Formula	Space group	System	Theory	Remark	ω$_{max}$(Γ) [cm⁻¹]	experiment
CdBeSSe	Pmn2$_{1}$	+1.6% equibiaxial strain in (001)	DFT-PBEsol	without LO-TO splitting	551	-
B2 CoFe	Pm-3m	-	DFT-r2SCAN	without LO-TO splitting	279	-
AlB$_{4}$N$_{5}$	I$\bar{4}$m2	-2.25% equibiaxial strain in (001)	DFT-PBEsol	without LO-TO splitting	1229	-
AlN	F$\bar{4}$3m	sheared by +1.2% between the [001] and [110] axes	AM05	without LO-TO splitting	655	AlN (F-43m): highest zone-centre phonon = 646 cm⁻¹ (film, infrared spectroscopic ellipsometry)
TiNiSi4	R-3m	-	PET-OMAD-S (machine-learned potential)	without LO-TO splitting	410	-
Pd$_{2}$AgZn	Fm$\bar{3}$m	pressure: 8 GPa	DFT-PBEsol	without LO-TO splitting	225	-
SrGa$_{3}$Si	I4mm	-	HISS	without LO-TO splitting	342	-
KLi$_{2}$F$_{3}$	I4/mmm	-	SevenNet-l3i5 (machine-learned potential)	without LO-TO splitting	449	-